DFT results

1. gaseous MgF2: PBE0-D3(BJ) μ 0.01 D, E(HOMO) -10.28 eV, calculated HOMO-LUMO energy gap 8.51 eV, ZPE 10.5 kJ mol⁻¹, S°(298 K) 247 J/(mol K), harmonic frequency of the strongest IR band 162 1/cm
2. the reaction Ni(iPr-amd)2* → Ni(iPr-amd)* + iPr-amd* on Ni-terminated δ-Ni2Si(100) (axes b < a < c), iPr-amd: N,N'-diisopropylacetamidinate: harmonic transition-state theory on r2SCAN+rVV10//rev-vdW-DF2 (remark: the same calculation in rev-vdW-DF2 missed its lab check on barriers; DFT didn't follow the whole path) log10 of the rate constant of the forward reaction in s⁻¹ at 200 °C 5.0, log10 of the rate constant of the forward reaction in s⁻¹ at 300 °C 6.5, log10 of the rate constant of the forward reaction in s⁻¹ at 400 °C 7.6, log10 kb (s⁻¹ per site, unit coverages) at 300 °C -9.9, log10 of the reactive sticking probability at 300 °C 0.0
3. complex of one oxygen vacancy and 2 fluorine atoms near the a-Al2O3/a-InGaZn4O7 interface, 1.0 angstroms inside the InGaZn4O7 (amorphous) from interface 1: HSE06 (remark: one site in one model) net magnetic moment (spin only) in charge state 0 0.00 μ_B
4. MgCp2 adsorbed on Si0.5Ge0.5(100)-(2×1), with one Cl on each dimer atom, intact molecule, surface coverage 0.82 nm^-2: RPBE-D3//r2SCAN+rVV10 (remark: not checked against measurements; one random arrangement of the alloy; at best metastable, as a reacted form is lower in r2SCAN+rVV10) E_slab+ads − E_slab − E_ads,free -0.42 eV
5. bare (110) face of tungsten, reaction SiH(NMe2)3 → SiH(NMe2)2* + NMe2* (SiH(NMe2)3 = tris(dimethylamino)silane), cell footprint 1.13 nm², gas pressure set to 10 Pa: transition-state theory on r2SCAN+rVV10 (remark: this method missed its lab check on sticking probabilities; with estimated vibrations) lg(A/s⁻¹) for the forward reaction of the adsorbed reactant, T = 250 °C 13.6, log10(k/s⁻¹) from the adsorbed state at 250 °C 11.3
6. clean monoclinic ZrO2(-111), ordered monolayer of the carboxylic acid C7H6O2 (R-COOH → RCOO* + H*, R = phenyl, H* on a surface anion): rev-vdW-DF2 (remark: this kind of calculation missed its lab check) molecular surface concentration (2.25 or 4.51, whichever has the lower energy per molecule) 2.25 molecules/nm²
7. clean silicon (100) surface with p(2×2) ordering of buckled dimers, Ge2H6 adsorbed, cell footprint 1.18 nm², gas pressure set to 10 Pa: transition-state theory on rev-vdW-DF2//r2SCAN+rVV10 (remark: this method missed its lab check on desorption) common logarithm of the fraction of sites occupied by the intact molecule at equilibrium at 250 °C, disregarding reactions -6.1
8. one Ca atom on free-standing monolayer 1H-NbS2 with two S vacancies, one in each face and as close as they can be: r2SCAN+rVV10 on rev-vdW-DF2 geometries (remark: this method missed its lab check; noisy, as this method makes the sheet falsely magnetic; a lower state that displaces an atom of the sheet isn't counted) Eb at the lowest-energy site, relative to the free atom (positive = bound) 4.96 eV, most favorable site energy, adatom on the perfect sheet as reference 0.37 eV
9. the gas-phase reaction Al(CH3CH(CH2)CH3)2(CH3O) → Al(CH3CH(CH2)CH3)(CH3O) + CH3CH(CH2)CH3: rev-vdW-DF2//PBE0-D3(BJ) (remark: not checked against measurements) ΔHr(T = 298 K) 302.5 kJ mol⁻¹
10. 4H-SiC, Cr interstitial defect, chemical potentials referenced to the elemental phases: rev-vdW-DF2 with HSE06 band edges (remark: a lower state may be missing; not checked against measurements) formation energy ΔEf with the Fermi level at the center of the bandgap 5.50 eV, ground-state defect charge for EF − EV = Eg/2 1 e
11. gaseous MoCl2(CO)3, name: tricarbonyldichloromolybdenum: ωB97M-V//ωB97X-D3(BJ) (remark: not checked against measurements; spin-contaminated) anion VDE 3.87 eV
12. clean (110) surface of InP following HCl adsorption to a coverage of 0.7 molecules/nm², 1.47 nm^2 surface supercell: r2SCAN+rVV10 (remark: from a provisional projection) bond-averaged H-P ICOHP for added H atoms with P coordination number 1 -6.45 eV, ⟨ICOBI⟩(H–P), added H, CN_P = 1 0.96
13. polar orthorhombic (Pca21) ZrO2 with Gd on 12.5% of the cation sites, Ti on 6.25% of the cation sites and compensating vacancies on 3.12% of the O sites, stress-free, one quasi-random Zr26Gd4Ti2O62 cell, single domain, axis 1 the long one and 3 along the polarization as counted from fluorite: r2SCAN+rVV10 (remark: not checked against measurements; the polar phase is strongly distorted) d33 -1.2 pm/V, d31 -0.9 pm/V, d32 -0.9 pm/V, d15 0.7 pm/V, d24 11.0 pm/V, d33,f with in-plane substrate clamping, along c -1.82 pm/V
14. a single Ag adatom at a B step (with a triangular microfacet) of Ag(111): r2SCAN+rVV10 (remark: this method missed its lab check on metal adatoms) adatom binding energy at the foot of the step, relative to the free atom (negative if bound) -2.973 eV
15. isolated neutral Cr–Hg atom pair, different orbitals for different spins, lowest state found: scalar-relativistic r2SCAN N↑ − N↓ at 2.2 Å separation 6, N↑ − N↓ at 2.4 Å separation 6, N↑ − N↓ at 2.6 Å separation 6
16. Si-terminated TiSi(210) (lattice constants b < c < a) with adsorbed NH2: optB88-vdW//rev-vdW-DF2 (remark: the same calculation in rev-vdW-DF2 missed its lab check) formation energy with NH3(g) and H2(g) as reference states -0.75 eV
17. amorphous SiO2 with 4.1 OH per nm², reaction O-H* + SiHMe(OEt)2 → O-SiHMe(OEt)* + EtOH (first ligand exchange), 1.45 nm² cell: HSE06-D3(BJ)//r2SCAN+rVV10 (remark: not checked against measurements; one patch of a glass that a learned potential made) adsorption energy prior to reaction, negative for binding -1.38 eV, reaction energy from separated reactants to separated products -0.81 eV, reaction energy ΔE, separated reactants → separated products, at the most favorable site found -0.97 eV, reaction energy from separated reactants to adsorbed products, before desorption -1.35 eV, energy of desorption of the gaseous product 0.54 eV
18. Sb adatom on a freestanding GaS monolayer: rev-vdW-DF2 (remark: not checked against measurements) ΔEf (q = 0, solid Sb reference) 2.70 eV
19. hexagonal La2O3, vacancy–vacancy defect pair (v_O–v_La), most favourable atomic arrangement for each defect charge: DD-r2SCAN (remark: not checked against measurements) relaxation volume in charge state -1 with the Fermi level at the valence band maximum 7.3 Å³, ΔV_rel (q = -1, EF = EC) 6.8 Å³, ∂E^f/∂ε_biax, (001) plane, tensile ε > 0, q = -1, EF = VBM -52 meV/%, dE_f/dε for uniaxial stress ∥ [100] (ε > 0 in tension, q = -1, EF = E_VBM, min. over orientations) -13 meV/%, max. dE_f/dε over orientations (uniaxial stress ∥ [100], tensile ε > 0, q = -1, EF = E_VBM) -5 meV/%
20. oxygen vacancy in amorphous In–Ga–Zn–O (In:Ga:Zn = 2:1:3), site mean: HSE06 (remark: a learned potential made the glass; not checked against measurements; the RPA puts such levels lower in energy; leaves out sites that trap nothing, so probably too deep for the whole film; some of its traps are shallow in r2SCAN, and may ionise in a larger cell) (2+/0) thermodynamic transition level below the conduction band edge -0.27 eV, energy of the conduction band minimum relative to the (+2/0) transition level, after any downhill hop at each charge -0.52 eV, +2/0 transition level below the conduction band, with both charges kept at one site -0.05 eV
21. Li2AuIn (F-43m, No. 216): PBEsol unit cell dimension a 6.4356 Å [observed: a = 6.466 Å (diffraction)]
22. the Al adatom on Al/Zr-terminated L12 Al3Zr(100), ideal cut, lowest-energy termination: PBEsol (remark: the same calculation in r2SCAN missed its lab check on pure metals' adatoms) migration barrier 0.39 eV, activation energy for diffusion (formation + migration), stoichiometric crystal at 300 °C 1.44 eV
23. amorphous-phase MgSiO3, reaction Mg-O + H2O → Mg-OH + H-O of one molecule with one Mg-O bond, at one representative 1.99 Å Mg–O bond, attacked Mg coordinated by 5 O, leaving O by 1 Si and 2 Mg at 121° and 145° to that bond: transition-state theory on r2SCAN+rVV10 (remark: not checked against measurements; a learned potential made the glass; other bonds change too; may be several orders of magnitude too high; the search is unsure in glasses with a metal; rough, as the saddle's unstable mode wasn't resolved; the attacked bond doesn't fully break; the product is barely a minimum; no tunnelling or back reaction) lg r at 25 °C (reaction frequency r per bond in s⁻¹, gas uptake equilibrated at 1 bar) -4.0
24. interstitial H near the interface of Al2O3 on As-terminated In0.5Ga0.5As(001), interface 2: Al2O3/bottom In0.5Ga0.5As(001) face, termination: As, depth into In0.5Ga0.5As: 1.2 Å, bonded neighbors: 1 As (charge +1), 1 As (charge -1): r2SCAN (remark: one site in one model; shallow levels aren't counted) charge state stable throughout the band gap of In0.5Ga0.5As 1 e